Calculated properties

r2SCAN+rVV10 predicts that NaCrPo2 in P-3m1 has a μ_0M of 0.31 T and a spin polarization P at the Fermi energy of 99 %. r2SCAN+U predicts that BiCr2IrO8 in Cmmm has a μ_0M of 0.35 T and a spin polarization P at the Fermi energy of 80 %. r2SCAN meta-GGA gives NbVFe₄ intermetallic in F-43m, cubic a μ_0M of 0.81 T and a spin polarization P at the Fermi energy of -18 %. r2SCAN meta-GGA gives iron cobalt silicide (Fe₃Co₃Si₂) in Pmmm, orthorhombic a μ_0M of 1.47 T and a spin polarization P at the Fermi energy of 49 %. In the lab, Fe1.5Co1.5Si (alloy, Fm-3m) shows a saturation moment per atom of 1.405 μB (1.8 K, SQUID magnetometry). r2SCAN meta-GGA predicts that LaY₃Co intermetallic in C2/m, monoclinic has a μ_0M of 0.057 T and a spin polarization P at the Fermi energy of 3 %. r2SCAN+U gives yttrium nickel gold oxide (YNi₄Au₃O₁₂) in Im-3, cubic a μ_0M of 0.23 T and a spin polarization P at the Fermi energy of 100 %. r2SCAN+U gives zinc manganese fluoride (ZnMnF₆) in R-3, rhombohedral a μ_0M of 0.37 T. Experimentally, ZnMnF6 (R-3) has a saturation moment per atom of 0.359 μB (LiSbF6 type, 4.2 K, magnetization vs 1/H). r2SCAN meta-GGA predicts that potassium protactinium fluoride (K₂PaF₆) in P4₂/mnm, tetragonal has a μ_0M of 0.061 T.